Computed values

We ran vdW-DF-cx on rhombohedral Bi$_{2}$CaTe$_{4}$ [R$\bar{3}$m] and found that its mean atomic volume is 33.5 A^3/atom.

When Zr3Si2 [P4/mbm] is calculated with r2SCAN, the mean atomic volume is 18.7 A^3/atom.

We ran PBEsol on tetragonal Co$_{4}$Ca$_{2}$Ge$_{3}$P [P4mm] and found that its mean atomic volume is 15.1 A^3/atom.

Experimentally, NdGaO3 (Pnma) has a volume of 11.44 Å³/atom (diffraction). We ran r2SCAN on NdGaO3 [Pnma] and found that its mean atomic volume is 11.6 A^3/atom.

When chalcopyrite BeSiAs$_{2}$ [I$\bar{4}$2d] is calculated with HSE06+D3, the mean atomic volume is 18.1 A^3/atom.

When trigonal Ga$_{2}$Se [P$\bar{3}$m1] is calculated with r²SCAN+rVV10, the mean atomic volume is 20.4 A^3/atom.

When tetragonal Pd$_{2}$SrAs$_{2}$ [I4/mmm] is calculated with r2SCAN, the mean atomic volume is 19.9 A^3/atom.

When LiSmTe2 [R-3m] is calculated with r²SCAN+rVV10, the mean atomic volume is 29.4 A^3/atom.

When tetragonal ZnPd$_{5}$As [P4/mmm] is calculated with r2SCAN, the mean atomic volume is 15.4 A^3/atom.

We ran r²SCAN+rVV10 on Sc3Te4 [R3m] and found that its mean atomic volume is 28.7 A^3/atom.

We ran r²SCAN+rVV10 on orthorhombic HgAg$_{5}$Ba$_{2}$ [Cmcm] and found that its mean atomic volume is 26.0 A^3/atom.

We ran r2SCAN on monoclinic La$_{2}$C$_{3}$N$_{6}$ [C2/m] and found that its mean atomic volume is 15.0 A^3/atom.

When rhombohedral NiSr$_{2}$Si [R3m] is calculated with PBEsol, the mean atomic volume is 29.4 A^3/atom.

Measurements on BaTiOF4 (Pbcm) find a volume of 14.02 Å³/atom (diffraction). We ran HSE06 on BaTiOF4 [Pca2_1] and found that its mean atomic volume is 15.6 A^3/atom.

We ran r²SCAN+rVV10 on InTaS2 [P-6m2] and found that its mean atomic volume is 20.5 A^3/atom.

When tetragonal SnZrMg$_{2}$ [P4/nmm] is calculated with r2SCAN, the mean atomic volume is 23.0 A^3/atom.

Measurements on Mg2SrSb2 (P-3m1) find a volume of 29.96 Å³/atom (diffraction). When trigonal Mg$_{2}$SrSb$_{2}$ [P$\bar{3}$m1] is calculated with HSE06, the mean atomic volume is 30.3 A^3/atom.

We ran r2SCAN on CaZnSeS [P3m1] and found that its mean atomic volume is 26.9 A^3/atom.

We ran r2SCAN on tetragonal VZn$_{2}$O$_{4}$ [P4$_{1}$22] and found that its mean atomic volume is 10.6 A^3/atom.

We ran r²SCANh on orthorhombic GaO [Imm2] and found that its mean atomic volume is 15.2 A^3/atom.

We ran PBEsol on hexagonal AlNb$_{3}$C$_{2}$ [P6$_{3}$/mmc] and found that its mean atomic volume is 13.2 A^3/atom.

Experiment gives Sb2Te2Se (R-3m) a volume of 30.32 Å³/atom (302 K, diffraction). When tetradymite-type Sb2Te2Se [R-3m] is calculated with r²SCAN+D4, the mean atomic volume is 31.3 A^3/atom.

When orthorhombic Lu$_{2}$SrO$_{4}$ [Cmcm] is calculated with PBE0, the mean atomic volume is 14.2 A^3/atom.

Measurements on Ni2Si (P63/mmc) find a volume of 10.22 Å³/atom (diffraction). When theta-Ni$_{2}$Si [P6$_{3}$/mmc] is calculated with r2SCAN, the mean atomic volume is 10.7 A^3/atom.

We ran r2SCAN on monoclinic NdRb$_{2}$P$_{5}$O$_{15}$ [Cc] and found that its mean atomic volume is 14.5 A^3/atom.

When Ta3VO8 [Cm] is calculated with r2SCAN, the mean atomic volume is 13.1 A^3/atom.

When Ca2TmSbO6 [P21/c] is calculated with HSE06, the mean atomic volume is 12.8 A^3/atom.

When 1T-HfS2 [P-3m1] is calculated with r²SCAN+rVV10, the mean atomic volume is 22.3 A^3/atom.

When orthorhombic AuCeKS$_{3}$ [Cmcm] is calculated with r²SCAN+rVV10, the mean atomic volume is 24.5 A^3/atom.

When MgCd2S3 [Cmc21] is calculated with r²SCANh, the mean atomic volume is 24.3 A^3/atom.

We ran HSE06 on rhombohedral Ta$_{4}$Li$_{2}$O$_{11}$ [R$\bar{3}$c] and found that its mean atomic volume is 12.0 A^3/atom.

When tetragonal Cd$_{2}$Sr$_{4}$N [I4$_{1}$/amd] is calculated with r2SCAN, the mean atomic volume is 30.6 A^3/atom.